DFT results

hybrid DFT (HSE06) gives neutral Ta on the Li site in LiNa2S4Ta [P-42m, tetragonal] (periodic cell with 32 atoms) a computed widest gap near the Fermi level of 1.903 eV and a computed gap between filled and empty levels of 1.725 eV.
DFT-PBEsol predicts that Cu2HgO4 [I41/amd, tetragonal] has a computed widest gap near the Fermi level of 0.403 eV and a computed gap between filled and empty levels of 0.403 eV.
DFT-PBEsol gives I incorporated on the Br sublattice in BrCl2Rb [R-3m, rhombohedral] (1 out of 12) a computed widest gap near the Fermi level of 2.155 eV and a computed gap between filled and empty levels of 2.155 eV.
DD-r2SCANH gives Al2In4P5Sb [P1, triclinic] a computed widest gap near the Fermi level of 1.525 eV and a computed gap between filled and empty levels of 1.525 eV.
DFT (LDA) predicts that a neutral Al vacancy (site 2 of 4) in Al3AsP2 [P-4m2, tetragonal] (periodic cell with 48 atoms) (remark: doubtful: the cell, or its vacuum, may be too small for this result) has a computed widest gap near the Fermi level of 0.969 eV.
PBE0 gives InNaSb [P1, triclinic] (remark: doubtful) a computed widest gap near the Fermi level of 0.849 eV and a computed gap between filled and empty levels of 0.849 eV.
DFT (r2SCAN) gives Pb incorporated on the Ga sublattice (site 4 of 5) in AsGa5In3P7 [Pmm2, orthorhombic] (1 out of 10) a computed widest gap near the Fermi level of 0.568 eV and a computed gap between filled and empty levels of 0.000 eV.
hybrid DFT (HSE06) predicts that Te incorporated on the In sublattice in CuAu-ordered CuInS2 [P-4m2, tetragonal] (1 out of 8) has a computed widest gap near the Fermi level of 0.697 eV, a computed gap between filled and empty levels of 0.697 eV, a net spin moment of the cell of 1 μB and a largest spin moment on one atom of 0.340 μB. Experimentally, undoped CuInS2 (tetragonal, I-42d) has a band gap of 1.5 eV (direct).
r2SCAN-L gives H incorporated on the F sublattice (7-fold site) in Ag6F8Sr [R-3, rhombohedral] (1 out of 16) a computed widest gap near the Fermi level of 1.614 eV and a computed gap between filled and empty levels of 1.614 eV.
DFT-PBEsol predicts that F incorporated on the S sublattice (next to 3 Mg and 1 Zn) in Mg2S5Zn3 [Imm2, orthorhombic] (1 out of 15) has a computed widest gap near the Fermi level of 1.238 eV and a computed gap between filled and empty levels of 0.000 eV.
hybrid DFT (HSE06) gives SnGeSeTe [Pm] a computed widest gap near the Fermi level of 0.314 eV and a computed gap between filled and empty levels of 0.314 eV.
r2SCAN+D4 predicts that CsSrBiBr6 [P312] has a computed widest gap near the Fermi level of 3.974 eV and a computed gap between filled and empty levels of 3.974 eV.
PBE0-1/3 gives S incorporated on the O sublattice (next to 2 Ni and 1 Te) in NiO4Te [P21/c, monoclinic] (1 out of 24) a computed widest gap near the Fermi level of 3.418 eV, a computed gap between filled and empty levels of 3.418 eV, a net spin moment of the cell of 0.000 μB and a largest spin moment on one atom of 1.796 μB.
hybrid DFT (HSE06) gives Mo substituting for Bi (6-fold site) in BiNbO4 [P-1] (1 in 4) a computed widest gap near the Fermi level of 2.258 eV, a computed gap between filled and empty levels of 2.258 eV, a net spin moment of the cell of 3 μB and a largest spin moment on one atom of 1.928 μB. Measurements on undoped BiNbO4 (P-1) find a band gap of 3.36 eV (powder, diffuse reflectance).
hybrid DFT (HSE06) gives Sn incorporated on the Al sublattice in Al2BeN4Si [I-42m, tetragonal] (1 out of 16) a computed widest gap near the Fermi level of 4.585 eV and a computed gap between filled and empty levels of 0.000 eV.
HSE12 predicts that Bi incorporated on the Se sublattice (site 2 of 2) in Pb3SSeTe [P3m1, trigonal] (1 out of 6) has a computed widest gap near the Fermi level of 0.653 eV and a computed gap between filled and empty levels of 0.000 eV.
hybrid DFT (HSE06) gives Sn incorporated on the Ni sublattice in γ-Ni2O4Si (1 out of 8) a computed widest gap near the Fermi level of 1.552 eV, a computed gap between filled and empty levels of 1.384 eV, a net spin moment of the cell of 14 μB and a largest spin moment on one atom of 1.728 μB.
DFT (r2SCAN) predicts that the neutral H interstitial in Cd2SSe2Zn [P3m1, trigonal] (periodic cell with 36 atoms) has a computed widest gap near the Fermi level of 0.984 eV and a computed gap between filled and empty levels of 0.000 eV.
hybrid DFT (HSE06) predicts that Al2BaTe4 [P4/nbm, tetragonal] has a computed widest gap near the Fermi level of 2.330 eV and a computed gap between filled and empty levels of 2.330 eV.
DFT-PBEsol predicts that a neutral Zn-on-Ga antisite in Zn2Ga3AlO8 [R-3m] (28-atom cell) has a computed widest gap near the Fermi level of 2.350 eV and a computed gap between filled and empty levels of 0.000 eV.
hybrid DFT (HSE06) predicts that MgO2Sn [Fmm2, orthorhombic] has a computed widest gap near the Fermi level of 3.579 eV and a computed gap between filled and empty levels of 3.579 eV.
HISS gives As3Ga6InP4 [Cm, monoclinic] a computed widest gap near the Fermi level of 2.035 eV and a computed gap between filled and empty levels of 2.035 eV.
PBEsol+SOC predicts that IK2LaO6 [Fm-3m, cubic] has a computed widest gap near the Fermi level of 2.515 eV and a computed gap between filled and empty levels of 2.515 eV.
hybrid DFT (HSE06) predicts that Sb incorporated on the S sublattice (site 1 of 2) in SSn [P4/m, tetragonal] (1 out of 16) has a computed widest gap near the Fermi level of 0.570 eV and a computed gap between filled and empty levels of 0.000 eV. When undoped SSn (phase not stated) is measured, the band gap is 1.11 eV (77 K, optical absorption).